Calculated properties

[Stillinger-Weber (force field)] Cd6S2Se3Te [P31m, No. 157]: frequency of the lowest Γ-point optical mode (negative values denote imaginary frequencies) = 74.25 cm^-1
[PW91] GaIn2PAs2 [Imm2, No. 44] (remark: doubtful: it includes the strain energy of another functional's geometry): E_f = -0.27 eV per atom
[DFT (PBE)] VCo2NiSi2 [Pmc21]: mean atomic volume = 11.8 Å³/atom
[r2SCAN+D3(BJ)] Al3B3N5P [P3m1, No. 156]: effective mass of electrons = 0.31 m_0
[PW91] ZnCd2MnO4 [P3m1, No. 156], constrained to the MgCd2ZnO4 lattice: calculated band gap = 0.00 eV
[DFT (PBEsol)] Ag17La2 [R-3m, No. 166]: E_f = -0.09 eV per atom
[SevenNet-l3i5 (machine-learned potential)] tetragonal ZrSrO3 [I4/mcm, No. 140]: E_f = -3.23 eV per atom [expt.: ZrSrO3 (orthorhombic perovskite, Pnma): formation enthalpy = -1768 kJ/mol (powder, 298.15 K, emf third-law analysis combined with binary oxide data)]
[SCAN] rocksalt ZrN [Fm-3m, No. 225]: mean atomic volume = 12.1 Å³/atom [expt.: volume = 11.99 Å³/atom (diffraction)]
[DFT (PBEsol)] IrRhNiAl3 [P3m1]: D(E) averaged from about 0.2 eV below to about 0.2 eV above EF = 0.535 states/eV per atom, orientationally averaged unscreened plasma frequency = 5.117 eV, ωp (basal plane) = 5.192 eV, c-axis Drude plasma frequency = 4.963 eV, direction-averaged ρλ = 11.58 10⁻¹⁶ Ω m², resistivity–mean free path product in the basal plane = 11.24 10⁻¹⁶ Ω m²
[PET-OMat-S (machine-learned potential)] Ni [I4/mmm, No. 139]: mean atomic volume = 10.9 Å³/atom [expt.: Ni (Fm-3m): volume = 10.94 Å³/atom (293 K, diffraction)]
[PBE+D3(BJ)] AgTe [F-43m, No. 216], constrained to the AgSe lattice (remark: without LO-TO splitting): highest phonon wavenumber at q = 0 (without LO–TO splitting) = 217 cm^-1
[DFT (PBEsol)] CoPtRu2Si4 [Pm, No. 6]: D(E) averaged from about 0.2 eV below to about 0.2 eV above EF = 0.357 states/eV per atom, spin polarization around the Fermi energy = -22.89 %, maximum atom-resolved spin moment = 0.425 μB
[DFT-LDA] Al5In3N8 [P3m1, No. 156], strained +2.25% in shear between [1-100] and [0001]: calculated band gap = 0.49 eV
[vdW-DF-C09] Bi4Pd4CaBa [I4/mmm, No. 139]: D(E) averaged from about 0.2 eV below to about 0.2 eV above EF = 0.519 states/eV per atom
[DFT (PBE)] TiZrHf2O8 [Pm, No. 6] (remark: doubtful): hole effective mass (harmonic mean over directions) = 1.513 m_0
[SevenNet-0 (machine-learned potential)] NiCoSi4 [Fd-3m, No. 227]: E_f = -0.44 eV per atom
[MACE-MPA-0 (machine-learned potential)] YNbO4 [P-4m2], at 6 GPa: mean atomic volume = 11.4 Å³/atom [expt.: YNbO4 (C2/c) at ambient pressure: volume = 12.36 Å³/atom (diffraction)]
[DFT (PBE)] In2ZnS4, two-dimensional (2D) nanosheet, under an in-plane biaxial strain of +2.4%: frequency of the lowest Γ-point optical mode (negative values denote imaginary frequencies) = 22.59 cm^-1
[r2SCAN meta-GGA] AgK5S3 [P-62m, No. 189] (remark: doubtful: it includes the strain energy of another functional's geometry): E_f = -0.97 eV per atom
[DFT (PBEsol)] Ti2MoHfO8 [P422, No. 89] (remark: doubtful: it includes the strain energy of another functional's geometry): E_f = -2.79 eV per atom
[AM05] W2MoSe9 [Cmmm, No. 65]: D(E) averaged from about 0.4 eV below to about 0.4 eV above EF = 0.806 states/eV per atom
[DFT (PBEsol)] PtCs2 [P63/mmc, No. 194]: unit-cell parameter c = 7.679 Å, density = 7.194 g/cc
[LDA (VWN)] FePt3 [P4/mmm, No. 123]: D(E) averaged from about 0.4 eV below to about 0.4 eV above EF = 1.018 states/eV per atom, maximum atom-resolved spin moment = 3.247 μB [expt.: FePt3 (Cu3Au type, Pm-3m): ordered moment = 3.3 μB (for Fe, 0 K, saturation moment)]
[DFT-LDA] SrSe [Fm-3m, No. 225]: hole effective mass (harmonic mean over directions) = 0.379 m_0
[DFT (PBE)] TiSi3O8 [R3m, No. 160], under an applied pressure of 1.5 GPa: calculated minimum vertical band gap = 4.337 eV
[MACE-MPA-0 (machine-learned potential)] GaAl2N3 [Cm], Cm order with 44% unlike pairs: E_f = -1.15 eV per atom
[HSE06@PBE] GaInP2 [Pmn21, No. 31]: calculated minimum vertical band gap = 1.721 eV [expt.: Ga0.5In0.5P (alloy, F-43m): band gap = 1.9 eV (298 K, direct, disordered, lattice-matched to GaAs, spectroscopic ellipsometry)]
[MACE-MPA-0 (machine-learned potential)] CoPdSi2 [P21/m]: isotropic shear modulus μ (Hill approximation) = 67.92 GPa, Young's modulus E in the Hill approximation = 179.1 GPa
[DFT-LDA] Cu3Co3V2 [C2/m, No. 12]: calculated band gap = 0.00 eV
[DFT (PBEsol)] In2Pt8Te [P4/mmm, No. 123], -4.5% biaxial strain parallel to (001): lattice strain Δd/d0 of the (001) planes = 6.495 %
[DFT-LDA] eta′-Sn5Cu6, +3% biaxial strain parallel to (001): calculated band gap = 0.00 eV [expt.: unstrained Sn5Cu6 (C2/c): band gap = 0 eV (metallic, no gap)]
[DFT (PBEsol)] GaAlBaO3H2 [P-62c, No. 190]: E_f = -1.80 eV per atom